First-principles data

crystal & symmetry & case & method & remark & result & experimental value \\
\hline
3R-MoSe2 & - & uniaxially strained by +1.5% along [1-100], zero transverse strain & GFN1-xTB (tight binding) & without LO-TO splitting & maximum zone-center phonon frequency (no LO-TO splitting) 287 cm^-1 & MoSe2 (bilayer, P63/mmc): highest zone-centre phonon 354 cm⁻¹ (few layers, 2 layers, 4 K, near-resonant Raman) \\
tetragonal Pd4W & I4/m & - & r2SCAN & - & lowest q = 0 optical phonon frequency ν_opt (minus sign if imaginary) 121.1 cm^-1 & - \\
rhombohedral Cu2SbSn & R3m & - & LDA & - & density of states within about 0.2 eV of the Fermi energy 0.418 states/eV per atom; ⟨vF⟩ 9.350 10⁵ m/s & - \\
orthorhombic AsGa2In2N3 & Pmm2 & at the lattice parameters of In2Al2N3As & LAK & - & density of states within about 0.2 eV of the Fermi energy 0.085 states/eV per atom & - \\
rhombohedral BeSeTe3Zn3 & R3m & - & PBEsol & - & elastic stiffness constant C13 32.15 GPa; elastic stiffness constant C33 108.5 GPa; elastic stiffness constant C44 23.58 GPa; Voigt-Reuss-Hill Poisson ratio ν_VRH 0.297; longitudinal sound velocity vl (polycrystalline) 4.018 km/s; isotropic aggregate VS 2.157 km/s & - \\
KSeO2Br & P21/m & - & HSE06 & - & formation energy -1.12 eV atom⁻¹ & - \\
AgZnInS3 & Cm & - & SCAN+rVV10 & - & formation energy -0.69 eV atom⁻¹ & - \\
trigonal Al4Ga2N5P & P3m1 & - & HSE06 & - & elastic stiffness constant C33 342.1 GPa; elastic stiffness constant C44 81.75 GPa; Voigt-Reuss-Hill Poisson ratio ν_VRH 0.268; Vickers hardness (empirical model) 14.26 GPa; longitudinal sound velocity vl (polycrystalline) 8.622 km/s; isotropic aggregate VS 4.852 km/s & - \\
Al4CN2O & I-42m & - & r2SCAN+D4 & - & volume 10.7 Å³ per atom & - \\
trigonal Cd3HgS6Zn2 & P3m1 & - & PBEsol & - & Debye temperature derived from elastic moduli 234.6 K & - \\
Pt3Rh & Pm-3m & at 2 GPa & WC & - & calculated band-gap energy 0.00 eV & - \\
Sc2GeTe & P63/mmc & +1.2% uniaxial strain along [11-20] & MACE-MPA-0 (machine-learned potential) & - & volume 23.6 Å³ per atom & - \\